compound; space group; case; experiment; method; remark; resistivity at 300 K [μΩ cm]
Ta₂Ru; P3̄m1; -; -; r²SCAN; -; 12.1
LaRuGe; P6₃/mmc; -; -; GGA-PBEsol; -; 55.3
MgYInCu; F-43m; -; -; GGA-PBEsol; -; 17.8
ZrCu₂Ge; P6₃/mmc; -; -; GGA-PBEsol; -; 35.9
RhPtNi₂Ge₂; P4mm; -; -; GGA-PBEsol; -; 23.5
LaAgCuAl₃; P6̄m2; on the lattice of LaAgCuZn3; -; GGA-PBEsol; -; 15.4
V₆NbMo; Amm2; -; -; GGA-PBEsol; -; 32.5
TaTi2N3; Amm2; -; -; GGA-PBEsol; -; 43.9
SrTiPt; P4/nmm; -; -; r²SCAN; -; 34.0
HfZr2AlC4; Pmmm; -; -; r²SCAN; -; 31.7
HfNbCGa; P6₃mc; -; -; r²SCAN; -; 23.6
hexagonal close-packed aluminum; -; -; Al (Fm-3m): resistivity 2.65 μΩ cm (polycrystal, 293 K, handbook value); GGA-PBEsol; -; 2.8
Ca2IrPtN2; Pmmm; -; -; GGA-PBEsol; doubtful; 5.0
WTaRuNi; Pmmm; -; -; GGA-PBEsol; -; 13.0
BaMgAu; P4/nmm; -; -; r²SCAN; -; 30.9
TiTa₂AlC₂; P6₃/mmc; -; -; GGA-PBEsol; -; 19.4
ZrTi2N; Cmmm; on the lattice of ZrTi2O; -; GGA-PBEsol; -; 16.1
WNbAl10; P312; -; -; r²SCAN; -; 19.7
Ru₂CuAl₃; Cmmm; -; -; GGA-PBEsol; -; 13.9
CoNiGe2Si2; R-3m; -; -; r²SCAN; -; 9.2
Ta2V4C3N3; P3m1; -; -; GGA-PBEsol; -; 49.0
Sc₄Ir₂Cu; R3̄m; -; -; r²SCAN; -; 22.5
TiVMo₆; P4/mmm; -; -; GGA-PBEsol; -; 5.7
ordered Ti₀.₅Hf₀.₅Si; Pmc2₁; on the lattice of TiNbSi2; -; r²SCAN; -; 17.5
YTiPO; P4/nmm; on the lattice of YRuPO; -; r²SCAN; -; 47.6
PdNi3Ge2; P4mm; -; -; GGA-PBEsol; -; 16.2
Mg₆ZnAl; Pm3̄; -; -; r²SCAN; -; 12.2
Ru₂RhAl₃; Cmmm; -; -; r²SCAN; -; 8.1
PdIn; Pm3̄m; -; -; GGA-PBEsol; -; 12.0
Ta₂CoAl₃; R3̄m; at 2.5 GPa; -; GGA-PBEsol; -; 34.9
alpha-titanium; -; -2.4% uniaxial strain along [1-100]; unstrained Ti (P63/mmc): resistivity 42 μΩ cm (293 K, handbook value); r²SCAN; -; 49.2
Ca₂Sb; P4/nmm; on the lattice of Y2Sb; -; r²SCAN; doubtful; 179.7